According to r²SCAN, Ca3Al2Si3O12 (Ia-3d) has a calculated minimum direct energy gap of 5.87 eV.
At the HSE06 level, Sn3Ir2Te3 (R-3) shows a calculated minimum direct energy gap of 0.59 eV.
According to HSE06, CsPaS3 (P63/mmc) has a calculated minimum direct energy gap of 2.22 eV.
At the HSE06 level, NdBiOSe2 (P4/nmm) (remark: 4f levels left out) shows a calculated minimum direct energy gap of 1.00 eV.
When SnO2 (P42/mnm) is measured, the band gap is 3.7 eV (n-type). When SnO2 (cassiterite, P42/mnm) is measured, the density is 6.95 g/cm³ (single crystal). According to HSE06, SnO2 (Cmmm) has a calculated minimum direct energy gap of 1.60 eV, a volumetric mass density of 6.41 g/cm^3 and a signed distance to the hull of all other phases (positive above) of 243 meV/atom.
Experiment gives RuSi (P213) a band gap of 0.26 eV (electrical transport). At the HSE06 level, FeSi-type RuSi (P213) shows a calculated minimum direct energy gap of 0.83 eV.
According to HSE06, CuInGeS4 (Imma) has a calculated minimum direct energy gap of 0.97 eV.
According to GGA-PBE, Be2GaF7 (P21) has a calculated minimum direct energy gap of 6.60 eV.
At the HSE06 level, CsZnScSe3 (Cmcm) shows a calculated minimum direct energy gap of 2.69 eV.
According to HSE06, RbAu3S2 (P-3m1) has a calculated minimum direct energy gap of 3.02 eV.
At the r²SCAN level, SrV3S6 (C2/m) shows a calculated minimum direct energy gap of 0.25 eV.
According to r2SCANh, orthorhombic CaHfO3 has a calculated minimum direct energy gap of 5.94 eV, a calculated band gap in the presence of spin-orbit coupling of 5.88 eV, a volumetric mass density of 7.00 g/cm^3 and a signed distance to the hull of all other phases (positive above) of -38 meV/atom.
According to HSE06, NiSiS (Pca21) has a calculated minimum direct energy gap of 1.20 eV.
At the HSE06 level, TlF3 (Pnma) shows a calculated minimum direct energy gap of 3.37 eV.
According to HSE06, Tl3SeF (R-3) has a calculated minimum direct energy gap of 1.43 eV.
According to GGA-PBEsol, K2C3O7 (C2) has a calculated minimum direct energy gap of 5.03 eV.
According to r2SCAN+rVV10, KB3O5 (P212121) has a calculated minimum direct energy gap of 6.42 eV.
At the HSE06 level, RbCdAs (P63/mmc) shows a calculated minimum direct energy gap of 0.48 eV.
According to HSE06, KCuPtCl6 (R3) has a calculated minimum direct energy gap of 1.83 eV.
At the HSE06 level, TlAlSi2S6 (P1) shows a calculated minimum direct energy gap of 4.17 eV.
According to HSE06, MoSi2N4 (P63/mmc) has a calculated minimum direct energy gap of 2.60 eV.
At the HSE06 level, SiPS2 (P2/m) shows a calculated minimum direct energy gap of 2.20 eV.
At the HSE06 level, NaLi2Bi (Fm-3m) shows a calculated minimum direct energy gap of 1.06 eV.
According to HSE06, TlGa4AsP4 (R3m) has a calculated minimum direct energy gap of 0.59 eV.